DFT results

Ba3FeO5 (barium iron oxide) [I4/mcm] was studied in r2SCAN meta-GGA, where its volume equals 17.2 Å³/atom.
Within AFQMC on cohesion (against r²SCAN+rVV10), rhombohedral CsGeBr3 [R3m] is found to have a correction by AFQMC to the cohesive energy of -0.06 eV per atom.
Na5FeS4 (sodium iron sulfide) [P2_1/m] was studied in r2SCAN meta-GGA, where its energy of formation equals -1.14 eV/atom.
Within r²SCAN+rVV10, RuCl2F2 [P2_1/c] is found to have a spin polarisation of a current along its best direction of 0.0 %, a largest altermagnetic splitting of 0.00 eV, a mean altermagnetic splitting of 0.000 eV and a lead of the best altermagnetic order over the best other of -7.2 meV per magnetic atom.
Within r²SCAN+U+rVV10, KMnWBr6 [P2221] is found to have an energy of formation of -1.10 eV/atom.
Within r2SCAN meta-GGA, CoNi5Ir [Cmcm] is found to have a volume of 11.2 Å³/atom.
Within HSE06 hybrid DFT, KLiS2O7 [P1] is found to have a calculated band gap of 7.53 eV.
RbCu2TaTe4 (rubidium copper tantalum telluride) [Ama2] was studied in DFT (PBE), where its density equals 5.69 g/cm³, its energy above competing phases equals -37 meV/atom and its cohesive energy equals 3.66 eV/atom.
CrO3 (chromium oxide) [P-1] was studied in r²SCAN+rVV10, where its energy above competing phases equals 126 meV/atom.
KNiO2 [Cmcm] was studied in r2SCAN meta-GGA, where its mass that the first step gives off as O2 equals 3.1 %.
Within r2SCAN meta-GGA, lenaite (AgFeS2) is found to have a density of 4.55 g/cm³, an energy above competing phases of -30 meV/atom and a cohesive energy of 3.80 eV/atom. In experiments on AgFeS2 (I-42d), the density is 4.53 g/cm³ (chalcopyrite).
shandite-type Ni3Sn2S2 [R-3m] was studied in r2SCAN meta-GGA, where its centre of the filled Ni d states equals -2.22 eV.
CsZnScS3 (cesium zinc scandium sulfide) [Cmcm] was studied in r²SCAN+rVV10, where its calculated band gap equals 2.43 eV.
Within r2SCAN meta-GGA, intermetallic CrRu [Pm-3m] is found to have a volume of 13.4 Å³/atom.
Within r2SCAN meta-GGA, intermetallic Hf2NiPt [Pmc2_1] is found to have an energy of formation of -0.83 eV/atom.
Within r2SCAN meta-GGA, FeF3 (iron fluoride) [Cmmm] is found to have a largest atomic moment of 3.98 μB, a magnetisation of 0.00 T and a lead of parallel spins over the best other order of -162 meV per magnetic atom. Experiment gives FeF3 (R-3c) a saturation magnetisation of 0.004 T (300 K). Experiment gives FeF3 (pyrochlore, Fd-3m) an ordered moment of 3.32 μB (for Fe, neutron diffraction).
Within r2SCAN meta-GGA, Na2CoIrO4 (sodium cobalt iridium oxide) [Imma] is found to have a net moment of 0.00 μB/atom.
Within r2SCAN meta-GGA, Ca3CoFe8O16 (calcium cobalt iron oxide) [R3m] is found to have a net moment of 0.00 μB/atom.
Within r2SCAN meta-GGA, La2Fe5Ni12 [P63/mmc] is found to have a density of 8.32 g/cm³, an energy above competing phases of 48 meV/atom, a cohesive energy of 4.71 eV/atom and a states at Fermi level of 0.72 per eV per atom.
ilmenite-type CuVO3 [R-3] was studied in HSE06 hybrid DFT, where its calculated least direct gap equals 1.48 eV.
NaBC2O6 [I-42d] was studied in HSE06 hybrid DFT, where its calculated band gap equals 6.64 eV.
Within r2SCAN meta-GGA, intermetallic ZrMn2FeIr4 [I4/mmm] is found to have a density of 14.32 g/cm³, a cohesive energy of 6.14 eV/atom and a states at Fermi level of 0.334 per eV per atom.
intermetallic TmHfPd4Sn2 [R-3m] was studied in DFT (PBE) (remark: 4f moments left out), where its net moment equals 0.00 μB/atom.
Within r2SCAN meta-GGA, Ti5Ge3C [P63/mcm] is found to have an energy of formation of -0.84 eV/atom.
Within r2SCAN meta-GGA, LaGdO3 (lanthanum gadolinium oxide) [P-3m1] is found to have an energy of formation of -3.67 eV/atom.
Within AFQMC on cohesion (against r²SCAN), BaSi2B2O8 [P-3] is found to have a correction by AFQMC to the cohesive energy of -0.04 eV per atom.
CaGaSiN3 [Cc] was studied in HSE06 hybrid DFT, where its calculated least direct gap equals 4.93 eV, its density equals 4.14 g/cm³ and its energy above competing phases equals -11 meV/atom.
Within r2SCAN meta-GGA, intermetallic LuMnRu2 [Fm-3m] is found to have a largest atomic moment of 3.68 μB, a magnetisation of 0.00 T, a size of the spin polarisation at Fermi level of 0.0 % and a lead of parallel spins over the best other order of -96.8 meV per magnetic atom.
Within r2SCAN meta-GGA, VO (vanadium oxide) [C2/m] is found to have a calculated band gap of 0.00 eV.
LiScZrO4 [P2/c] was studied in the RPA on formation and cohesion (on PBEsol's orbitals), where its cohesive energy by the RPA equals 6.33 eV per atom.
Within PBEsol+DMFT at 600 K with U = 6 eV and a fixed double counting, paramagnetic, Fe3Ir3Ga2 [P-4m2] (u: 6.0, double counting: fixed, kelvin: 600) is found to have a paramagnet's gap by DMFT of 0.0 eV, a paramagnet's largest lasting local moment along one axis by DMFT of 2.7 μB and a largest instantaneous local moment along one axis by DMFT of 2.90 μB.
GdLu3S6 (gadolinium lutetium sulfide) [R3] was studied in DFT (PBE), where its volume equals 24.6 Å³/atom. Experimentally, GdLu3S6 (P21/m) has a volume of 22.55 Å³/atom (diffraction).